DFT results

NbWAl10 (P312) by DFT (PBEsol) → volume per atom 15.6 Å3/atom
SiO2 (P6222) by r2SCAN meta-GGA → volume per atom 13.7 Å3/atom [experiment: volume = 13.23 Å³/atom (diffraction)]
W6Ag (Fmmm, orthorhombic) by r2SCAN+rVV10 → density of states within about 0.2 eV of the Fermi energy 0.476 states/eV per atom
Fe2AlO4 spinel by MS2 → magnetic moment 1.29 μB/atom
MnFeTe2, sheet by PW91 → density of states within about 0.2 eV of the Fermi energy 0.614 states/eV per atom, spin polarization near the Fermi level 53.97 %, highest spin magnetic moment among all atomic sites 2.073 μB
As2S3 (arsenic trisulfide) (P-1, triclinic), ε = -2.25% along [100], all other strain components zero by PBE+D3(BJ) → directional harmonic mean hole mass ⟨1/m_h*⟩⁻¹ 1.252 m0, E_strain 1.970 meV per atom, axial stress under uniaxial loading (tensile positive) -1.161 GPa
Se (selenium) (C2/m, monoclinic) by r2SCAN+rVV10 (remark: doubtful) → density of states within about 0.2 eV of the Fermi energy 0.130 states/eV per atom
Na2OsSe4 (P-62m, hexagonal) by DFT (PBE) → formation enthalpy -0.33 eV per atom
In3GaP4 (Cm), +0.5% uniaxial strain along [001] by r2SCAN meta-GGA → a-axis lattice constant 15.19 Å, length of lattice vector b 4.076 Å, c lattice constant 7.115 Å, density ρ 4.585 g/cm3, avg. NN distance r_NN 2.464 Å, shortest In nearest-neighbour distance 2.514 Å
WTaCSi (R3m, rhombohedral) by r2SCAN meta-GGA → volume per atom 13.5 Å3/atom
Ga2NP (P3m1), +2.4% uniaxial strain along [0001] by PET-MAD-S 1.6 (machine-learned potential) (remark: without LO-TO splitting) → top zone-centre optical mode 557 1/cm
LiFeTiO4 (C2) by PBEsol+U → magnetic moment 0.00 μB/atom [experiment: LiFeTiO4 (spinel, Fd-3m): saturation moment per atom = 0.011 μB (not the sample quenched from 1000 C)]
rock-salt gallium arsenide by GFN1-xTB (tight binding) → arithmetic mean of the Voigt and Reuss shear moduli 19.30 GPa, Young's modulus E in the Hill approximation 52.92 GPa, second-order elastic constant C11 111.9 GPa, second-order elastic constant C12 46.49 GPa, second-order elastic constant C44 13.37 GPa, Poisson's ratio (Voigt–Reuss–Hill average) 0.371 [experiment: GaAs (F-43m): shear modulus = 47 GPa (polycrystal, 298 K), Young's modulus = 116 GPa, Poisson's ratio = 0.24]
BaMgFeH6 (F-43m) by GW (G0W0@PBE) → computed E_g (direct) 2.160 eV
Sc2InGaO6 (P-3m1), -1.5% uniaxial strain along [0001] by DFT (PBE) → a-axis lattice constant 3.412 Å, c lattice constant 12.40 Å, density ρ 4.920 g/cm3, avg. NN distance r_NN 2.078 Å, shortest In nearest-neighbour distance 2.233 Å, longest center-to-vertex distance in the In coordination polyhedron 2.233 Å
Ga5AlN6 (Cm, monoclinic) by HSE06@PBE → computed energy band gap 3.31 eV
PtPb2 (P-3m1, trigonal) by r2SCAN+rVV10 → volume per atom 26.1 Å3/atom
Sr2TiRuO6 (P4/mmm, tetragonal) by DFT (PBEsol) → density of states within about 0.2 eV of the Fermi energy 0.355 states/eV per atom
rhombohedral indium oxide by DFT-LDA → formation enthalpy -1.93 eV per atom [experiment: formation enthalpy = -1.9193 eV/atom (α, 298 K)]
NbTaMo2 (Fm-3m, cubic) by DFT (PBEsol) → density ρ 11.88 g/cm3, avg. NN distance r_NN 2.765 Å, a-axis lattice constant 6.385 Å, mean bond length between the Ta site and its 8 nearest neighbours 2.765 Å
LiPd2Pb (Fm-3m, cubic), lattice fixed to that of LiPd2Ge by DFT-LDA → density of states within about 0.2 eV of the Fermi energy 0.356 states/eV per atom, Fermi-surface average of v_F 9.118 10⁵ m/s
In6P5As (R3, rhombohedral) by r2SCAN meta-GGA → computed energy band gap 0.76 eV
Si2CGe (P3m1, trigonal) by WC → density of states within about 0.2 eV of the Fermi energy 0.246 states/eV per atom
Fe2CoNi (P4/mmm, tetragonal) by WC → density of states within about 0.2 eV of the Fermi energy 1.144 states/eV per atom, Fermi-surface average of v_F 2.857 10⁵ m/s, spin polarization near the Fermi level -14.59 %, highest spin magnetic moment among all atomic sites 2.399 μB
Cs2Cd2Cl3I3 (P-4m2, tetragonal) by PET-OMAD-S (machine-learned potential) → formation enthalpy -1.26 eV per atom
GaBP2 (P-4m2, tetragonal) by PW91 → directional harmonic mean hole mass ⟨1/m_h*⟩⁻¹ 0.245 m0
Hg2Ga (P-62m), on the lattice of Ag2Ga by DFT (PBEsol) → density of states within about 0.2 eV of the Fermi energy 0.322 states/eV per atom
cubic perovskite calcium stannate (Pm-3m, cubic), lattice fixed to that of PbSnO3 by DFT (PBE) → computed energy band gap 0.88 eV [experiment: unstrained CaSnO3 (Pnma): band gap = 4.6 eV (powder, diffuse reflectance)]
VFeP2S6 (C2, monoclinic) by r2SCAN meta-GGA → magnetic moment 0.10 μB/atom
LiSbTe2 (P-3m1), -1% uniaxial strain along [0001] by MACE-MPA-0 (machine-learned potential) (remark: without LO-TO splitting) → top zone-centre optical mode 207 1/cm
SnPb9Si6 (P3m1, trigonal) by DFT-LDA → density of states within about 0.4 eV of the Fermi energy 0.373 states/eV per atom
Cs4PtPd (R-3m, rhombohedral) by DFT (PBEsol) → arithmetic mean of the Voigt and Reuss shear moduli 5.12 GPa, Young's modulus E in the Hill approximation 13.52 GPa, second-order elastic constant C11 18.99 GPa, second-order elastic constant C12 8.45 GPa, second-order elastic constant C13 10.11 GPa